Calculated properties

[r2SCAN] TiW3 [C2/m], uniaxial [010] strain of +1%: lattice parameter a = 9.498 angstrom, cell parameter along the b axis = 4.513 angstrom, unit-cell parameter c = 6.328 angstrom, crystallographic density D_x = 15.58 g/cm³, average nearest-neighbor distance ⟨d_NN⟩ = 2.711 angstrom, min. W–1NN distance = 2.688 angstrom
[PBEsol] C40 CrSi2 [P6222]: lattice parameter a = 4.366 angstrom, unit-cell parameter c = 6.315 angstrom, crystallographic density D_x = 5.168 g/cm³, average nearest-neighbor distance ⟨d_NN⟩ = 2.453 angstrom, shortest Cr–X distance (X any atom) = 2.454 angstrom [observed: a = 4.42 Å (γ hP9), density 4910 kg/m³ (C40)]
[PBE+U] BaGd2Ta2O9 [Aea2]: lattice parameter a = 5.611 angstrom, cell parameter along the b axis = 25.55 angstrom, unit-cell parameter c = 5.677 angstrom
[PBEsol] Mn2FeTe3 [R-3c]: lattice parameter a = 7.105 angstrom, unit-cell parameter c = 15.63 angstrom, crystallographic density D_x = 7.999 g/cm³, average nearest-neighbor distance ⟨d_NN⟩ = 2.631 angstrom, min. Te–1NN distance = 2.680 angstrom, longest Te bond length in the first coordination shell = 2.739 angstrom
[PBE+U] LiFeMnO4 [Imma]: lattice parameter a = 5.846 angstrom, cell parameter along the b axis = 5.964 angstrom, unit-cell parameter c = 8.415 angstrom
[rev-vdW-DF2] GaAlBN3 [Cmcm]: lattice parameter a = 2.906 angstrom, cell parameter along the b axis = 15.94 angstrom, unit-cell parameter c = 5.218 angstrom, crystallographic density D_x = 4.110 g/cm³, average nearest-neighbor distance ⟨d_NN⟩ = 1.659 angstrom
[PBE+D3(BJ)] BiNbBr8 [C2/m]: lattice parameter a = 12.08 angstrom, cell parameter along the b axis = 8.040 angstrom, unit-cell parameter c = 8.850 angstrom, crystallographic density D_x = 4.860 g/cm³, average nearest-neighbor distance ⟨d_NN⟩ = 2.604 angstrom, lattice angle β of the conventional cell = 131.6 °
[PBE] Pt3NiGe2Si2 [Pm], +2.4% (001) biaxial strain: lattice parameter a = 5.796 angstrom, cell parameter along the b axis = 3.680 angstrom, unit-cell parameter c = 5.897 angstrom, crystallographic density D_x = 11.16 g/cm³, average nearest-neighbor distance ⟨d_NN⟩ = 2.439 angstrom, min. Ni–1NN distance = 2.379 angstrom
[PBEsol] CsSnBr2I [Amm2], -1% uniaxial strain along [001]: lattice parameter a = 6.186 angstrom, cell parameter along the b axis = 8.184 angstrom, unit-cell parameter c = 8.054 angstrom, crystallographic density D_x = 4.384 g/cm³, average nearest-neighbor distance ⟨d_NN⟩ = 3.146 angstrom, min. Cs–1NN distance = 4.027 angstrom
[r2SCAN] La3Ta2N3O4 [I-4m2]: lattice parameter a = 4.043 angstrom, unit-cell parameter c = 20.75 angstrom, crystallographic density D_x = 8.660 g/cm³, average nearest-neighbor distance ⟨d_NN⟩ = 2.174 angstrom, min. O–1NN distance = 2.028 angstrom, longest O bond length in the first coordination shell = 2.325 angstrom
[PBEsol] Ga2AlN3 [Immm], uniaxial [100] strain of -1%: lattice parameter a = 2.918 angstrom, cell parameter along the b axis = 4.187 angstrom, unit-cell parameter c = 8.836 angstrom, crystallographic density D_x = 6.413 g/cm³, average nearest-neighbor distance ⟨d_NN⟩ = 2.056 angstrom, min. N–1NN distance = 2.038 angstrom
[PBE] orthorhombic platinum monosilicide, -3.6% (001) biaxial strain: lattice parameter a = 5.455 angstrom, cell parameter along the b axis = 3.495 angstrom, unit-cell parameter c = 6.222 angstrom, crystallographic density D_x = 12.50 g/cm³, average nearest-neighbor distance ⟨d_NN⟩ = 2.423 angstrom, min. Si–1NN distance = 2.423 angstrom [observed: PtSi (Pnma): a = 5.61, b = 3.6, c = 5.95 Å (powder, X-ray diffraction, on the paper's own axes); unstrained PtSi (orthorhombic, Pnma): density 12.4 g/cm³ (298 K)]
[PBE] Si3Ge2Sn [P3m1], uniaxial [0001] strain of +1%: lattice parameter a = 4.056 angstrom, unit-cell parameter c = 10.12 angstrom, crystallographic density D_x = 4.009 g/cm³, average nearest-neighbor distance ⟨d_NN⟩ = 2.465 angstrom, min. Ge–1NN distance = 2.424 angstrom, longest Ge bond length in the first coordination shell = 2.579 angstrom
[PBE] indium monophosphide: lattice parameter a = 5.959 angstrom, crystallographic density D_x = 4.576 g/cm³, average nearest-neighbor distance ⟨d_NN⟩ = 2.580 angstrom, shortest In–X distance (X any atom) = 2.580 angstrom [observed: a = 5.87 Å (300 K), density 4.81 g/cm³]
[PBEsol] manganese disulphide [Fd-3m], non-spin-polarized: lattice parameter a = 8.917 angstrom, crystallographic density D_x = 4.461 g/cm³, average nearest-neighbor distance ⟨d_NN⟩ = 2.252 angstrom [observed: MnS2 (hauerite (pyrite type), Pa-3): density 3.463 g/cm³ (natural mineral, specific gravity)]
[PBEsol] orthorhombic tricopper germanide: lattice parameter a = 4.163 angstrom, cell parameter along the b axis = 5.221 angstrom, unit-cell parameter c = 4.508 angstrom, crystallographic density D_x = 8.922 g/cm³, average nearest-neighbor distance ⟨d_NN⟩ = 2.560 angstrom, min. Ge–1NN distance = 2.561 angstrom [observed: a = 4.2 Å (on the paper's own axes)]
[PBE] Li2Ag3In3 [Cm], +1.5% (001) biaxial strain: lattice parameter a = 8.973 angstrom, cell parameter along the b axis = 4.560 angstrom, unit-cell parameter c = 8.900 angstrom, crystallographic density D_x = 7.208 g/cm³, average nearest-neighbor distance ⟨d_NN⟩ = 2.874 angstrom, min. In–1NN distance = 2.820 angstrom
[PBE] HfGeSiN4 [Cm], -2.4% biaxial strain in the (001) plane: lattice parameter a = 9.767 angstrom, cell parameter along the b axis = 5.947 angstrom, unit-cell parameter c = 6.172 angstrom, crystallographic density D_x = 7.207 g/cm³, average nearest-neighbor distance ⟨d_NN⟩ = 1.830 angstrom, min. Hf–1NN distance = 2.020 angstrom
[PBEsol] Co9Ag2Cu [Pm]: lattice parameter a = 6.008 angstrom, cell parameter along the b axis = 2.546 angstrom, unit-cell parameter c = 9.428 angstrom, crystallographic density D_x = 9.688 g/cm³, average nearest-neighbor distance ⟨d_NN⟩ = 2.421 angstrom, lattice angle β of the conventional cell = 105.8 °
[PBE] V8CN [P4/mmm], under 6 GPa: lattice parameter a = 3.918 angstrom, unit-cell parameter c = 7.820 angstrom, crystallographic density D_x = 5.998 g/cm³, average nearest-neighbor distance ⟨d_NN⟩ = 2.114 angstrom
[PBE+U] AgCr3O2F6 [P21/c]: lattice parameter a = 5.735 angstrom, cell parameter along the b axis = 4.960 angstrom, unit-cell parameter c = 10.49 angstrom, lattice angle β of the conventional cell = 98.40 °
[LDA] Ti2NbW3Al10 [P4mm], +1.5% (110) biaxial strain: lattice parameter a = 3.838 angstrom, unit-cell parameter c = 16.63 angstrom, crystallographic density D_x = 6.848 g/cm³, average nearest-neighbor distance ⟨d_NN⟩ = 2.686 angstrom, min. Ti–1NN distance = 2.685 angstrom, longest Ti bond length in the first coordination shell = 2.812 angstrom
[PBE] InGa3PAs3 [Pmm2]: lattice parameter a = 4.102 angstrom, cell parameter along the b axis = 8.192 angstrom, unit-cell parameter c = 5.803 angstrom, crystallographic density D_x = 4.936 g/cm³, average nearest-neighbor distance ⟨d_NN⟩ = 2.462 angstrom
[r2SCAN] Ag4Bi [Ccce], under 1.5 GPa: lattice parameter a = 5.637 angstrom, cell parameter along the b axis = 15.13 angstrom, unit-cell parameter c = 4.932 angstrom, crystallographic density D_x = 10.11 g/cm³, average nearest-neighbor distance ⟨d_NN⟩ = 2.831 angstrom, min. Ag–1NN distance = 2.803 angstrom